First-principles data

| Crystal | Symmetry | System | Functional | Remark | Result | measured |
|---|---|---|---|---|---|---|
| Dy2PbN | P63/mmc | - | DFT-r2SCAN | 4f moments left out | magnetization M 0.00 Bohr magnetons per atom | - |
| CaF<sub>6</sub>Ni<sub>2</sub> | P-31m, #162 | - | a search for hops corrected in HSE06 (with a learned potential, which alone relaxed some or all structures) | - | HSE06 migration energy for three-dimensional vacancy-mediated F diffusion 0.975 eV | - |
| Eu | Cmme | - | r2SCAN+rVV10 | - | highest magnetic moment on any atom 7.27 μ_B; saturation magnetisation μ_0M_s 0.00 T; magnitude of the spin polarisation of the Fermi-level density of states 0.00 %; energy of the lowest non-ferromagnetic order relative to the ferromagnetic state -57.5 meV per magnetic atom | Eu (phase not stated): ordered moment = 5.9 μB (for Eu, 4.2 K, neutron diffraction) |
| A15 IrNb<sub>3</sub> | - | (100) surface plane | DFT-r2SCAN | on the Nb side of (100), with the saddle 0.76 eV below the gas | H<sub>2</sub>O dissociation barrier starting from the gas-phase molecule at the r2SCAN level 0.00 eV | - |
| Ag<sub>2</sub>CaTe<sub>2</sub> | Pnma, #62 | - | r2SCAN+rVV10 | - | magnetization M 0.00 Bohr magnetons per atom | - |
| C<sub>2</sub>LaLiN<sub>4</sub> | P2<sub>1</sub>/m, #11 | - | the study of doping limits (r2SCAN, against HSE06's band edges) | - | n-type dopability limit below the conduction-band minimum (CBM) 0.43 eV; p-type pinning energy relative to the VBM 1.92 eV; higher of the two doping limits, each measured into the gap from its band edge 1.92 eV | - |
| BiIn<sub>7</sub>La<sub>24</sub>O<sub>48</sub> | Cm, #8 | (021) surface plane | DFT-r2SCAN | - | specific surface energy 0.78 J m-2 | - |
| Bi<sub>2</sub>GeTe<sub>4</sub> | R3m, #160 | - | r2SCAN+rVV10 | - | magnetization M 0.00 Bohr magnetons per atom | - |
| Cd<sub>2</sub>Hg<sub>2</sub>Te<sub>5</sub>Zn | C2, #5 | - | r2SCAN+rVV10 | - | computed E<sub>g</sub> 0.58 eV | - |
| Lu<sub>6</sub>O<sub>12</sub>W | R-3, #148 | - | DFT-HSE06 | - | computed E<sub>g</sub> 4.50 eV | - |
| AcAu<sub>3</sub>Ge | I4mm, #107 | - | DFT-r2SCAN | - | average volume per atom 22.6 Å³/atom | - |
| PbInO2 | R-3m | - | DFT (LDA) | - | bulk elastic modulus 122 GPa | - |
| C<sub>16</sub>O<sub>48</sub>Ti<sub>7</sub>W | P-1, #2 | - | DFT-r2SCAN | - | G-modulus 28 GPa; Young's modulus 68 GPa | - |
| IrMnNb | Imma, #74 | - | DFT-r2SCAN | - | highest magnetic moment on any atom 3.04 μ_B; saturation magnetisation μ_0M_s 0.00 T; magnitude of the spin polarisation of the Fermi-level density of states 0.00 %; energy of the lowest non-ferromagnetic order relative to the ferromagnetic state -156 meV per magnetic atom | - |
| Ag<sub>3</sub>Au<sub>3</sub>Li | Cmmm, #65 | (171) surface plane | the study of adsorption in HSE06 (starting from r2SCAN's structures) | - | E<sub>ads</sub> of COOH (HSE06) -0.52 eV; E<sub>ads</sub> of HCOO (HSE06) -1.60 eV; adsorption energy of COOH relative to that of HCOO at the HSE06 level 1.083 eV | - |
| Ge<sub>4</sub>SeTe<sub>3</sub> | R3m, #160 | Tl incorporated on the Ge sublattice (TlGe) | a hydrogen-like model (on r2SCAN+rVV10's band mass) | a hydrogen-like estimate | E<sub>A</sub> − E<sub>VBM</sub> of the defect (HSE06) 0.00 eV; HSE06 depth of the defect's deepest level from the nearer band edge 0.00 eV | - |
| antifluorite Mg2Ge | Fm-3m | start: HSE06 | GW (G₀W₀@HSE06) | - | computed E<sub>g</sub> 0.82 eV | band gap = 0.74 eV (extrapolated to 0 K) |
| Ba3Ge5 | Cmcm | - | DFT-r2SCAN | - | G-modulus 25 GPa; Young's modulus 62 GPa | - |
| B<sub>3</sub>Ba<sub>4</sub>O<sub>10</sub>Tb | Cm, #8 | - | DFT-r2SCAN | 4f moments left out | magnetization M 0.00 Bohr magnetons per atom | - |
| CNi<sub>2</sub>Ta<sub>4</sub> | Fd-3m, #227 | - | DFT-r2SCAN | - | bulk elastic modulus 244 GPa | - |
| F<sub>44</sub>Pa<sub>4</sub>Sr<sub>7</sub>Ti | P1, #1 | - | DFT-HSE06 | - | computed E<sub>g</sub> 2.95 eV | - |
| α-Fe2O3 | R-3c | - | r2SCAN+U | - | theoretical density 5.23 g/cm3 | density = 5.26 g/cm³ (α (hematite)) |
| AsCsO<sub>6</sub>Te | Imma, #74 | (103) surface plane | DFT-r2SCAN | - | specific surface energy 0.95 J m-2 | - |
| MnPd3Cu4 | Immm | (001) surface | learned potential, on a structure that it relaxed and DFT didn't | - | MLIP adsorption energy of H (MLIP-relaxed structure, no DFT relaxation) -0.45 eV | - |